Simulation summary

According to DFT (r2SCAN), shirokshinite (KNaMg2Si4O10F2) (-4.5% [100] uniaxial strain, lateral dimensions fixed) has a softest optical mode frequency at q = 0 (negative if unstable) of 87.91 cm-1, an ε∞ (isotropic average) of 2.392 and a zero-frequency electronic refractive index (directional average) of 1.547. At the r2SCAN+SOC level, Ta2Ti4C3 (P3m1, No. 156) shows an atomic volume of 13 Å³/atom. According to DFT (PBEsol), ScInS2 (P6_3/mmc, No. 194) has a theoretical energy band gap of 0.3 eV. At the DFT (LDA) level, rhombohedral boron nitride shows an atomic volume of 9 Å³/atom. As measured, BN (F-43m) has a volume of 5.91 Å³/atom (diffraction). According to TASK, KRbCdSnCl6 (R3) has a harmonic average of the effective mass of holes over crystal directions of 0.897 m0. According to DFT (PBEsol), SbNO (Cc, No. 9) ((001)-plane biaxial strain: +1%) has a theoretical energy band gap of 1.3 eV. At the DFT (LDA) level, CdGaAsS (R3m, No. 160) shows a softest optical mode frequency at q = 0 (negative if unstable) of 50.11 cm-1. According to hybrid DFT (HSE06), AgBi3Se6 (P-1, No. 2) has a formation energy of -0.2 eV/atom. According to hybrid DFT (HSE06), ZnSnP2 (zinc tin diphosphide) (R3m, No. 160) has a theoretical energy band gap of 0.5 eV. In experiments on ZnSnP2 (I-42d), the band gap is 1.45 eV (298 K). According to rVV10, SnMoS2Te2 (P-6m2, No. 187) has a theoretical energy band gap of 0.0 eV. At the DFT (r2SCAN) level, CaAg5Ga (I-4m2) shows a volumetric mass density of 8.055 g/cm3, an average distance from each atom to its closest neighbor of 2.779 angstrom, a unit-cell edge length a of 7.088 angstrom, a c-axis lattice parameter of 5.327 angstrom and an average Ga-site bond length (10 nearest neighbors) of 2.845 angstrom. According to DFT (PBEsol), TaVGe (P4/nmm) has an atomic volume of 15 Å³/atom. According to MACE-MPA-0 (machine-learned potential), rutile iridium dioxide has a softest optical mode frequency at q = 0 (negative if unstable) of 132.2 cm-1. According to AM05, Ba2Rh2Zn (R-3m, No. 166) (remark: doubtful: it includes the strain energy of another functional's geometry) has a formation energy of -0.2 eV/atom. At the hybrid DFT (HSE06) level, HfTiGe2C4 (P3m1, No. 156) shows an electron band mass of 0.71 m0. At the MACE-MPA-0 (machine-learned potential) level, Ni8SnGe (C2/m, No. 12) (lattice parameters set to Pd8SnGe values) shows a softest optical mode frequency at q = 0 (negative if unstable) of 35.70 cm-1. According to hybrid DFT (HSE06), Pb2CdS3 (Immm, No. 71) has a theoretical smallest valence-to-conduction band gap at the same k-point of 1.788 eV. According to hybrid DFT (HSE06), Mg3HgO4 (Pmmm) has a theoretical smallest valence-to-conduction band gap at the same k-point of 2.670 eV. According to revPBE0, In7As2Sb5 (R3m, No. 160) (under uniaxial strain of -0.75% in the [11-20] direction) has a theoretical smallest valence-to-conduction band gap at the same k-point of 0.369 eV, a strain energy Es of 0.469 meV per atom and a σ_uniaxial (tensile > 0) of -0.584 GPa. According to TPSS, Sc2RuNi (Fm-3m, No. 225) has a density of states N(E) averaged over approximately EF ± 0.2 eV of 0.437 states/eV per atom and a mean Fermi velocity ⟨vF⟩ of 4.329 10⁵ m/s. At the DFT (PBEsol) level, RuRh2Pd (P4/mmm, No. 123) shows a softest optical mode frequency at q = 0 (negative if unstable) of 122.1 cm-1, a phonon resistivity ρph perpendicular to c at T = 300 K of 7.720 μΩ cm, a phonon-limited resistivity along the c axis at 300 K of 11.29 μΩ cm, an EPC constant λ of 0.410 and an electronic mean free path ℓ at 300 K of 6.814 nm. At the SevenNet-l3i5 (machine-learned potential) level, Mg8Ni3Rh (C2/m) shows a shear modulus (VRH average) of 22.53 GPa, an isotropic Young's modulus in the Voigt–Reuss–Hill (VRH) scheme of 59.29 GPa, an ω_max(Γ) of the simulation cell of 275.9 cm-1, a mixing enthalpy with respect to I4/mmm Mg2Rh and I4/mmm Mg2Ni of 4.446 meV per atom, a Poisson's ratio (Voigt–Reuss–Hill average) of 0.316 and a polycrystalline longitudinal elastic wave velocity vl of 4.657 km/s. At the HISS level, Cs4K2Rb2SeS3 (Fmm2, No. 42) shows a shear modulus (VRH average) of 5.82 GPa, an isotropic Young's modulus in the Voigt–Reuss–Hill (VRH) scheme of 15.63 GPa, an ω_max(Γ) of the simulation cell of 171.4 cm-1, a mixing enthalpy with respect to P-4m2 Cs2KRbS2 and P-4m2 Cs2KRbSe2 of 1.891 meV per atom, a Poisson's ratio (Voigt–Reuss–Hill average) of 0.342 and a polycrystalline longitudinal elastic wave velocity vl of 2.774 km/s. According to DFT (PBEsol), ScZrRh2 (Fm-3m, No. 225) (remark: without LO-TO splitting) has a highest Γ-point phonon frequency of 245 cm-1.